Simulation summary

Formula & Space group & Theory & Result & expt. \\
\hline
C4H6Cl2CuN2O2 & Pc & r2SCAN+rVV10 & Cu magnetic moment 0.62 μB & - \\
Co8Zr3Y & R3m & DFT-r2SCAN & Y magnetic moment -0.25 μB & - \\
CoCr2B2 & Cmmm & DFT-r2SCAN & Cr magnetic moment 1.37 μB; Co magnetic moment 1.80 μB; B magnetic moment -0.09 μB & - \\
Ni3Mn & Pmmm & DFT-r2SCAN & Mn magnetic moment 3.56 μB & Ni3Mn (Pm-3m): ordered moment = 3.5 μB (for Mn, neutron diffraction) \\
C4H12CoO9 & Cc & r2SCAN+U+rVV10 & Co magnetic moment 2.64 μB & - \\
Pa4H15 & I-43d & DFT-r2SCAN & Pa magnetic moment 0.77 μB & - \\
CsPb2CeCl8 & P2/m & r2SCAN+U & Ce magnetic moment 0.99 μB & - \\
SrLaMnO4 & Cmcm & r2SCAN+U & Mn magnetic moment 3.37 μB & SrLaMnO4 (alloy, I4/mmm): ordered moment = 3.21 μB (for Mn, 20 K, single-crystal neutron diffraction) \\
Mo3Sr4LiO12 & Im-3m & r2SCAN+U & Mo magnetic moment 0.50 μB & - \\
Ti5MnSb2 & I4/mcm & DFT-r2SCAN & Mn magnetic moment 2.62 μB & - \\
IrRb2Br2F4 & I4/mmm & DFT-r2SCAN & Ir magnetic moment 0.53 μB; F magnetic moment 0.06 μB & - \\
AuFe2O & Ima2 & DFT-r2SCAN & Au magnetic moment 0.12 μB; O magnetic moment 0.22 μB & - \\